DFT results

Task: estimate the GFN1-xTB (tight binding) result for TiMoS4 (P-6m2) (remark: doubtful: it relaxed to a cell whose proportions differ from the given one's by over 8%).
Answer: cell volume per atom 17.6 Å3/atom

Q: What does optB88-vdW give for AlB₇P₈ (Imm2) (at p = 0.5 GPa)?
A: The cell volume per atom is 17.2 Å3/atom.

Task: estimate the DFT-PBE result for ordered Ga₀.₅Al₀.₅P (P3m1).
Answer: cell volume per atom 20.9 Å3/atom

Q: What does vdW-DF-C09 give for WMoSe4 (P-6m2) (+4.5% biaxial strain in the (0001) plane)?
A: The cell volume per atom is 21.6 Å3/atom.

Q: What does DFT-PBEsol give for Ca2AlSb (Amm2)?
A: The cell volume per atom is 27.8 Å3/atom.

Q: What does DFT-PBEsol give for NbRuRhCo (Pmmm) (+3% biaxial strain in the (001) plane)?
A: The cell volume per atom is 13.8 Å3/atom.

Q: What does PET-OMAD-S (machine-learned potential) give for Pb3SiS (P3m1) (at 2 GPa)?
A: The cell volume per atom is 25.9 Å3/atom.

Task: estimate the RPBE+D3 result for Be2Si (Fm-3m).
Answer: cell volume per atom 12.1 Å3/atom

Task: estimate the r²SCAN+D3(BJ) result for ZrSnSSe₃ (P3m1) ((0001) plane strained biaxially by +1.2%).
Answer: cell volume per atom 25.6 Å3/atom

Q: What does PET-OMAD-S+D3(BJ) (machine-learned potential) give for TiAsCl (P3m1) ((0001) plane strained biaxially by +1%)?
A: The cell volume per atom is 18.7 Å3/atom.

Q: What does DFT-PBEsol give for NbW₂ (I4/mmm)?
A: The cell volume per atom is 16.2 Å3/atom.

Q: What does RPBE give for magnesium silicon nitride (P3m1)?
A: The cell volume per atom is 11.4 Å3/atom.

Task: estimate the DFT-PBE result for Cs₂MnNiI₆ (P-3m1) (uniaxial [1-100] strain of -2.4%).
Answer: cell volume per atom 40.3 Å3/atom

Task: estimate the PET-OMat-S (machine-learned potential) result for ordered Cd₀.₅Zn₀.₅O (P-4m2).
Answer: cell volume per atom 14.5 Å3/atom

Task: estimate the PET-OMat-S (machine-learned potential) result for RbCuAlN₂ (P-4m2) ((001) plane strained biaxially by +0.5%).
Answer: cell volume per atom 17.1 Å3/atom

In the lab, unstrained InGaO3 (P63/mmc) shows a volume of 11.42 Å³/atom (diffraction).
Task: estimate the DFT-PBEsol result for InGaO3 (Cm) (-0.8% biaxial strain in the (010) plane).
Answer: cell volume per atom 11.9 Å3/atom

Task: estimate the DFT-PBE result for Ta2CSi (Pmmn) (at 12 GPa).
Answer: cell volume per atom 13.5 Å3/atom

Q: What does DFT (LDA) give for GeBi2Sb2Te7 (P-3m1)?
A: The cell volume per atom is 31.0 Å3/atom.

As measured, TiO2 (P42/mnm) has a volume of 10.41 Å³/atom (diffraction).
Task: estimate the DFT-PBEsol result for titanium dioxide (Fd-3m).
Answer: cell volume per atom 24.2 Å3/atom

Task: estimate the WC result for Sr₂ZrTiO₆ (Fm-3m).
Answer: cell volume per atom 12.9 Å3/atom

Task: estimate the DFT (LDA) result for Mo₆AlSi (Pm-3).
Answer: cell volume per atom 14.3 Å3/atom

In the lab, unstrained SrTiO3 (Pm-3m) shows a volume of 11.91 Å³/atom (diffraction).
Q: What does rigid-ion Morse (force field) give for strontium titanate (Amm2) ((010) plane strained biaxially by +2%) (remark: doubtful)?
A: The cell volume per atom is 12.4 Å3/atom.

Task: estimate the MACE-MPA-0 (machine-learned potential) result for HgPbSTe (P3m1).
Answer: cell volume per atom 36.5 Å3/atom

Task: estimate the PET-OMat-S (machine-learned potential) result for In2GaNAs2 (Imm2) (+2.4% biaxial strain in the (010) plane).
Answer: cell volume per atom 23.1 Å3/atom